{"compound": "CsCl-type thallium iodide", "method": "revPBE+D3", "remark": "D3 may have made this false; too near zero to be told from an imaginary frequency; without LO-TO splitting", "ω_max(Γ) [cm⁻¹]": 4, "observed": "zone-centre TO phonon = 53 cm⁻¹ (CsCl type, infrared absorption)"}
{"compound": "hcp Sc", "space_group": "P63/mmc", "method": "GGA-PBE", "lattice constant a [Å]": 3.320, "c-axis lattice parameter [Å]": 5.162, "observed": "a = 3.309, c = 5.268 Å (α, 298 K)"}
{"compound": "hexagonal palladium silicide", "method": "vdW-DF-cx", "formation enthalpy [eV atom⁻¹]": -0.7, "observed": "formation enthalpy = -240.2 kJ/mol"}
{"compound": "monticellite (calcium magnesium orthosilicate)", "space_group": "#62", "method": "RPBE", "formation enthalpy [eV atom⁻¹]": -2.8, "observed": "formation enthalpy = -2253.1 kJ/mol, or -3.3359 eV/atom (monticellite, 298 K)"}
{"compound": "beta-K2SO4-type thallium selenate", "method": "optB88-vdW", "formation enthalpy [eV atom⁻¹]": -0.9, "observed": "formation enthalpy = -151 kcal/mol (298 K)"}
{"compound": "rocksalt ytterbium monosulfide", "space_group": "#225", "method": "HSE06+D3", "highest Γ phonon frequency (with NAC) [cm⁻¹]": 280, "wavenumber of the LO mode at the zone centre [cm⁻¹]": 280, "observed": "zone-centre LO phonon = 272 cm⁻¹ (300 K)"}
{"compound": "SmNbO4", "space_group": "C2/c", "method": "DFT-LDA", "static dielectric constant": 20, "observed": "static permittivity = 18.8 (ceramic, microwave frequency (GHz))"}
{"compound": "Mn2SiO4", "space_group": "Pnma", "method": "HSE", "shear modulus (isotropic average) [GPa]": 51.7, "E_iso [GPa]": 136, "isotropic Poisson's ratio": 0.320, "elastic constant C11 [GPa]": 164, "elastic constant C12 [GPa]": 89.7, "elastic constant C13 [GPa]": 82.5, "observed": "shear modulus = 54.5 GPa (300 K, isotropic average), Poisson's ratio = 0.315 (300 K, isotropic aggregate average, from elastic constants)"}
{"compound": "L12 uranium trialuminide", "method": "RPBE", "lattice constant a [Å]": 4.303, "observed": "a = 4.264 Å (AuCu3-type cubic, quoted from earlier work)"}
{"compound": "gadolinium orthoferrite (GdFeO3)", "method": "optB88-vdW", "elastic constant C33 [GPa]": 262, "elastic constant C44 [GPa]": 79.6, "elastic constant C66 [GPa]": 103}
{"compound": "Bi4O3(BO3)2", "space_group": "#14", "method": "B3LYP", "average volume per atom [A^3/atom]": 14, "observed": "volume = 13.55 Å³/atom (diffraction)"}
{"compound": "kagome CsTi3Bi5", "method": "revPBE", "lattice constant a [Å]": 5.861, "c-axis lattice parameter [Å]": 10.400}